When SiP (No. 12) (+3% [010] uniaxial strain) is calculated with r2SCAN+D4, the volume is 20.9 Å³/atom. In the lab, unstrained SiP (Cmc21) shows a volume of 20.64 Å³/atom (293 K, diffraction).
We ran DFT-LDA on Zn3HgSn8 (No. 221) and found that its volume is 24.6 Å³/atom.
We ran hybrid DFT (HSE06) on BaPbCu4O6 (No. 12) and found that its volume is 14.4 Å³/atom.
When scheelite YNbO4 is calculated with DFT (PBEsol), the volume is 12.1 Å³/atom. When YNbO4 (C2/c) is measured, the volume is 12.22 Å³/atom (diffraction).
We ran vdW-DF3-opt2 on SnPbGe2Te6 (No. 149) and found that its volume is 32.2 Å³/atom.
We ran hybrid DFT (HSE06) on NbPt3 (No. 69) and found that its volume is 15.5 Å³/atom. Measurements on NbPt3 (P21/m) find a volume of 15.35 Å³/atom (diffraction).
We ran SG4 on ScPdNi4 (No. 216) and found that its volume is 12.4 Å³/atom.
When Rb3OI (No. 221) is calculated with DFT-LDA, the volume is 31.5 Å³/atom.